Simulation summary

When NaAuTe (space group R-3c) is calculated with HSE06, the computed Eg is 2.0 eV.
We ran r2SCAN+U on LiMnFeF6 (space group P321) and found that its E_form is -2.9 eV atom⁻¹.
When CH2O2 (space group Pna21) is calculated with PBE, the average volume per atom is 13 Å3/atom.
When Li2AuF6 (space group P42/mnm) is calculated with r2SCAN, the average volume per atom is 12 Å3/atom.
When Cs2Se2 (space group Immm) is calculated with HSE06, the computed smallest valence-to-conduction band separation at the same k-point is 2.50 eV.
When Y3Ni2Ge4 (space group C2/m) is calculated with r2SCAN, the ρ is 6.64 g/cm³, the energy relative to the most stable decomposition products is 6 meV/atom, the cohesive energy of the solid is 4.96 eV atom⁻¹ and the density of states at the Fermi level is 0.44 per eV per atom.
When ClF (space group P21/c) is calculated with diffusion Monte Carlo on cohesion (with LDA's fixed nodes, against r2SCAN+rVV10), the DMC correction to the cohesive energy is -0.31 eV atom⁻¹.
We ran r2SCAN on As3POS5 (space group Cm) and found that its average volume per atom is 27 Å3/atom.
When Lu2O2Se (space group P-3m1) is calculated with PBE, the computed Eg is 2.0 eV.
When Mn9O8Cl2 (space group P-4m2) is calculated with r2SCAN+U (remark: the magnetic order is undecided), the net spin moment is 0.3 μ_B/atom.
When beta-LiAsSe2 is calculated with r2SCAN, the computed Eg is 0.9 eV. In the lab, it shows a band gap of 1.11 eV (powder).
When pyrite-type MnSe2 is calculated with r2SCAN+rVV10, the ρ is 5.48 g/cm³, the energy relative to the most stable decomposition products is 50 meV/atom and the cohesive energy of the solid is 3.59 eV atom⁻¹.
We ran PBE on KBaUTe3 (space group C2/m) and found that its net spin moment is 0.5 μ_B/atom.
When Fe4NiP (space group P-3m1) (transition: Curie) is calculated with r2SCAN linear response, Monte Carlo, the TC from linear-response Jij is 1307 K.
When Pb2TiSiO6 (space group Pmn21) is calculated with HSE06, the computed Eg is 4.5 eV.
We ran r2SCANh on α-PbO2-type TiO2 and found that its computed Eg is 3.9 eV. In the lab, TiO2 (Pbcn) shows a band gap of 3.18 eV (powder, nanostructure, valence-loss EELS and UV-VIS diffuse reflectance).
When PbMgGe2O6 (space group R-3) is calculated with HSE06, the computed smallest valence-to-conduction band separation at the same k-point is 4.79 eV.
We ran r2SCAN+U+rVV10 on pyrochlore Lu2V2O7 and found that its largest atomic magnetic moment is 0.83 Bohr magnetons and its magnetisation μ0M is 0.19 T. In the lab, it shows an ordered moment of 0.97 μB (powder, for V, 5 K, SQUID saturation moment per V) and a saturation moment per atom of 0.169 μB (pyrochlore, 4.2 K).
We ran r2SCAN on CaAgSnF (space group P4/nmm) (no spin) and found that its E_form is -1.7 eV atom⁻¹.
We ran r2SCAN on MgNi2Si2 (space group I4/mmm) and found that its bulk modulus B0 is 132 GPa.
When α-Al2O3 (space group R-3c) (no spin) is calculated with r2SCAN, the ρ is 3.99 g/cm³ and the cohesive energy of the solid is 6.45 eV atom⁻¹. Measurements on Al2O3 (R-3c) find a density of 3.98 g/cm³ (ceramic, sintered). Measurements on Al2O3 (rhombohedral, R-3c) find a cohesive energy of 6.38 eV per atom (atomization enthalpy at 298 K, thermochemical cycle).
When CdInIrS4 (space group Imma) is calculated with HSE06, the computed Eg is 1.5 eV.
We ran r2SCAN on LiLuSi (space group P-62m) (no spin) and found that its E_form is -0.6 eV atom⁻¹.
When CaThF6 (space group Pmma) is calculated with PBEsol, the ρ is 6.46 g/cm³.